tetragonal BaMoO$_4$
functional: r2SCAN+U, at 300 K with vibrations
mean atomic volume at T = 300 K including lattice vibrations from r2SCAN with a Hubbard U correction: 16.99 Å^3/atom
expt.: volume 16.67 Å³/atom (298 K, diffraction)

double perovskite Ba$_2$NiMoO$_6$
functional: r2SCAN+U, at 300 K with vibrations
mean atomic volume at T = 300 K including lattice vibrations from r2SCAN with a Hubbard U correction: 13.30 Å^3/atom
expt.: volume 13.03 Å³/atom (diffraction)